DFT results

AgCuZnSiTeS$_3$ (No. 1) by r²SCAN → cell volume per atom 21.3 Å³/atom
SrPdGa$_3$(110) surface (No. 63) by r²SCAN → E$_{vac}$ − E$_F$ 3.87 eV
Zn$_2$SiS$_4$(101) surface (No. 121) by r2SCAN+rVV10 → VBM depth below vacuum 6.54 eV
Sr$_{16}$ZrGe$_{15}$O$_{48}$ (No. 225) by r2SCANh → calculated density 6.28 g cm⁻³, signed distance to the hull of all other phases (positive above) 73 meV per atom
CaSnSe$_2$ (No. 123), neutral vacancy on the selenium sublattice, Se-rich limit by r²SCAN → E$_{form}$ 3.08 eV
chalcopyrite CGSe by HSE → cell volume per atom 22.2 Å³/atom; vs measured: volume 21.76 Å³/atom (293 K, diffraction)
Li3AgNb8O22 (P1) by r2SCANh → computed minimum direct band gap 3.74 eV, computed band gap including spin-orbit coupling 3.62 eV, calculated density 4.95 g cm⁻³, signed distance to the hull of all other phases (positive above) 36 meV per atom
Y$_{11}$Al$_{20}$RuO$_{48}$ (No. 22) by r²SCAN → calculated density 4.59 g cm⁻³, signed distance to the hull of all other phases (positive above) 28 meV per atom, E$_{coh}$ per atom 6.70 eV atom⁻¹